Simulation summary

crystal  space group  system  method  mean atomic volume [A^3/atom]  experiment
LaAgGa2Al  I-4m2  -  PET-OMat-S (machine-learned potential)  21  -
Cd2Si2PSbAs2  C2  -  LDA  24  -
Zr6AgP2  P-62m  -  PET-OMat-S (machine-learned potential)  20  -
HfSi5C6  R3  -3% biaxial strain in the (0001) plane  CHGNet 0.3.0 (machine-learned potential)  11  -
copper(I) tetrachloroaluminate  I-4  -  r2SCAN  25  CuAlCl4 (Pna21): volume = 25.06 Å³/atom (293 K, diffraction)
Ca2RuZn3  R-3m  -  SG4  18  -
TaRu3  P63/mmc  -  MACE-MPA-0 (machine-learned potential)  15  -
YWN3  R3c  -  PET-OMat-S+D3(BJ) (machine-learned potential)  12  -
NbZrCGe  P-6m2  -  HSE06  15  -
Sc4PdNi2Cu  R-3m  -  r²SCAN+SOC  17  -
Sc2AlN  P63/mmc  -  r²SCAN+rVV10  16  -
BaBiAs  P21/m  -  HSE06  34  -